- YLaNi4Ga2 (space group P-6m2): SevenNet-l3i5 (machine-learned potential) frequency of the lowest Γ-point optical mode (negative values denote imaginary frequencies) 59.96 1/cm
- SnBiF5 (space group C2/c, no. 15): DFT (PBEsol) frequency of the lowest Γ-point optical mode (negative values denote imaginary frequencies) -26.38 1/cm, ε∞ (isotropic average) 3.112, directionally averaged long-wavelength refractive index 1.764
- monoclinic NO2 (space group P21/c), at 2 GPa: PBEsol+D3 (remark: without LO-TO splitting) highest-frequency Γ mode without LO–TO splitting 1775 1/cm [lab value: NO2 (Im-3) at ambient pressure: highest zone-centre phonon 1724 cm⁻¹ (Raman)]
- MgCu2Zn2O5 (space group R3m, no. 160): SevenNet-l3i5 (machine-learned potential) E_form -1.22 eV per atom
- NbIrSn (space group F-43m, no. 216): TASK electron effective mass m* 0.25 m_e
- silver gallium telluride (space group P3m1, no. 156), on the lattice of InGaTe2: SOGGA11 density of states N(E) averaged over approximately EF ± 0.2 eV 0.712 states/eV per atom
- HfTi3C2N2 (space group Pmmm, no. 47): HSE12 density of states N(E) averaged over approximately EF ± 0.2 eV 0.191 states/eV per atom
- BaAgZn2 (space group R-3m): hybrid DFT (HSE06) calculated band-gap energy 0.00 eV
- POBr (space group P4/nmm, no. 129): SevenNet-0+D3(BJ) (machine-learned potential) frequency of the lowest Γ-point optical mode (negative values denote imaginary frequencies) -281.4 1/cm
- scheelite yttrium niobate: mBEEF (remark: doubtful: it includes the strain energy of another functional's geometry) E_form -3.52 eV per atom
- V2NiSi2 (space group P4/mbm): hybrid DFT (HSE06) bulk modulus 205 GPa
- TlCdRhBr6 (space group P312, no. 149): DFT (r2SCAN) E_form -0.92 eV per atom